Calculated properties

* As2AuGa3Se2 [P-4m2, no. 115]: TM E_f -0.24 eV/atom
* ordered Cd0.2Hg0.8Se0.2Te0.8 [Imm2, no. 44]: hybrid DFT (HSE06) E_f -0.36 eV/atom
* AgAsSr [P6_3/mmc, no. 194]: hybrid DFT (HSE06) E_f -0.89 eV/atom
* La3Cu4Sn4 [I-43m]: DFT-PBEsol E_f -0.42 eV/atom
* Ag3FrK2Sb2 [R-3m, no. 166]: DFT (r2SCAN) E_f -0.43 eV/atom
* Ru2AgCu3 [Amm2]: AM05 E_f 0.49 eV/atom
* B2Ni5 [Cmmm, no. 65], ferromagnetic order: DFT-PBEsol E_f -0.14 eV/atom
* RbNa2AgO2 [I4/mmm]: MS0 E_f -1.08 eV/atom
* CuNi7PtRu3 [Pmmm, no. 47]: DFT (r2SCAN) (remark: doubtful: it includes the strain energy of another functional's geometry) E_f 0.19 eV/atom
* BeP4Si2Zn [Aem2, no. 39]: LAK (remark: doubtful: it includes the strain energy of another functional's geometry) E_f -0.38 eV/atom
* H2HfTe2 [C2/m, no. 12]: r2SCAN+D3(BJ) E_f -0.56 eV/atom
* tungstia (WO3) [P4/nmm, no. 129]: AM05 E_f -2.16 eV/atom [experiment: WO3 (P21/c): formation enthalpy = -842.5 kJ/mol, or -2.183 eV/atom (298 K, Kubaschewski thermochemical tables)]